Calculations on Y$_{2}$TiAlC in No. 123 with r2SCAN (remark: doubtful: the cell and its end members may not have kept one structure) yield an enthalpy of mixing ΔH$_{mix}$ from the Pm-3m end members Y$_{3}$AlC and Ti$_{3}$AlC of 105.7 meV per atom. With HSE12s, we obtain for WSi in No. 198 (keeping the CrSi lattice) a lowest ω$_{opt}$(Γ) (< 0 if imaginary) of 131.4 1/cm. Calculations on CaTe in P63/mmc with PET-OMat-S+D3(BJ) (machine-learned potential) yield an atomic volume of 31.5 Å³/atom. In the lab, CaTe (Fm-3m) shows a volume of 31.93 Å³/atom (diffraction). With PBEsol, we obtain for Sc$_{2}$ZrAgCu$_{2}$Al$_{3}$ in No. 38 a bulk modulus K of 110 GPa.